Calculated properties

AlCu5Mn (space group P4/mmm), at the lattice parameters of MnAu5Al | PBEsol | average DOS within approximately ±0.4 eV of the Fermi level 0.493 states/eV per atom | largest on-site spin moment 4.039 μB
Bi2BaO6 (space group P-31m), under an applied pressure of 7.5 GPa | r²SCAN | atomic volume 16 Å³/atom
Ti2TaSe6 (space group C2/m), (001) in-plane biaxial strain of -3.6% | rVV10 | atomic volume 23 Å³/atom
MgCrH6 (space group R-3) | HSE06 | total magnetic moment per atom 0.3 μB per atom
Ti2ZrCa3O9 (space group P-3m1) | evGW0@r2SCAN | calculated Eg (direct) 4.654 eV
HfTe (space group P63/mmc) | LDA+SOC | average DOS within approximately ±0.2 eV of the Fermi level 0.302 states/eV per atom
NiFe2Mn (space group P4/mmm), biaxially strained by +1.6% in the (001) plane, cell otherwise fixed | OFR2 (remark: doubtful) | total magnetic moment per atom 0.8 μB per atom
gamma-trilithium phosphate, biaxially strained by +3% in the (010) plane, cell otherwise fixed | r2SCAN+D3(BJ)-ATM | strain energy 8.856 meV/atom | mean biaxial stress (tension positive) 4.644 GPa
SbRhF6 (space group R-3) | r²SCAN (remark: doubtful: it relaxed to a cell whose proportions differ from the given one's by over 8%) | heat of formation -2.1 eV per atom
TiVPtS6 (space group Cm), -1% biaxial strain in the (010) plane | BEEF-vdW | total magnetic moment per atom 0.1 μB per atom
SrAgZn (space group P-62m) | r2SCAN+SOC | atomic volume 25 Å³/atom
Sn5Ge3O8 (space group P4mm), -2.4% biaxial strain in the (001) plane | rev-vdW-DF2 | hole effective mass mh* harmonically averaged over directions 2.075 m0 | strain energy 12.09 meV/atom | mean biaxial stress (tension positive) -4.878 GPa
alpha-mercuric sulfide | QSGW | calculated Eg (direct) 3.103 eV [expt.: band gap 2.0 eV]
CsBH2F2 (space group P-4m2), Pmm2 ordering, 0% unlike pairs | HSE06 | volumetric mass density 2.746 g/cc | mean NN distance 1.630 angstrom | a-axis length 5.402 angstrom | c-axis length 7.614 angstrom
CdCu2I4 (space group I-42m) | HSE06 | calculated bandgap 2.7 eV
Ca2LaPt2PdGe3 (space group Amm2) | PBEsol | bulk modulus B 96 GPa
silicon carbide (space group P3m1) | r²SCAN | heat of formation -0.4 eV per atom [expt.: SiC (phase not stated): formation enthalpy -0.338 eV/atom (298 K)]
α-bismuth trioxide, biaxially strained by +4.5% in the (001) plane, cell otherwise fixed | r²SCAN | mean NN distance 2.148 angstrom | min. Bi–1NN distance 2.121 angstrom | longest Bi–X distance (X = first-shell neighbor) 2.931 angstrom
BaAsF (space group Cmcm) | SevenNet-l3i5 (machine-learned potential) (remark: doubtful: it relaxed to a cell whose proportions differ from the given one's by over 8%) | frequency of the lowest Γ-point optical mode (negative values denote imaginary frequencies) 27.30 1/cm
C13H11Br2N2Sb (space group Cm), at 8 GPa | r²SCAN | calculated Eg (direct) 2.136 eV
CuPt2Co3 (space group C2/m), (001) in-plane biaxial strain of -0.75% | MACE-MPA-0 (machine-learned potential) | atomic volume 13 Å³/atom
Al3Co3MoNb (space group Pmm2) | LDA | average DOS within approximately ±0.2 eV of the Fermi level 1.054 states/eV per atom | DOS spin polarization near EF -25.37 % | largest on-site spin moment 1.100 μB
Pt5Co3 (space group Pmm2), at the lattice parameters of Co3Ni5 | r²SCAN | calculated bandgap 0.0 eV
ordered GeSe0.5Te0.5, 2D sheet, +1.5% equibiaxial in-plane strain | GW (G0W0@r2SCAN) | calculated bandgap 1.2 eV
rock-salt scandium mononitride (space group Fm-3m), (110) in-plane biaxial strain of +0.75% | r²SCAN | atomic volume 12 Å³/atom [expt.: unstrained ScN (Fm-3m): volume 11.46 Å³/atom (diffraction)]
rhenium ditelluride (space group P-6m2) | PBEsol | average DOS within approximately ±0.4 eV of the Fermi level 0.779 states/eV per atom
inverse perovskite Sr3GeO (space group Pnma), under an applied pressure of 4 GPa | r²SCAN | longest Ge–X distance (X = first-shell neighbor) 3.500 angstrom | relative change in volume ΔV/V0 -6.737 %
Zn3Hg2Se4Te (space group R3m) | SevenNet-l3i5 (machine-learned potential) | atomic volume 28 Å³/atom
1T-ZrSe2 (space group P-3m1) | LDA | bulk modulus B 36 GPa
lanthanum fluoride sulfide (space group P4/nmm) | r²SCAN | atomic volume 19 Å³/atom [expt.: volume 19.09 Å³/atom (diffraction)]
Ta2NbRe4 (space group C2/m) | PBEsol | frequency of the lowest Γ-point optical mode (negative values denote imaginary frequencies) 107.5 1/cm
SnNiPd (space group P-62m) | r2SCAN+rVV10 | heat of formation -0.3 eV per atom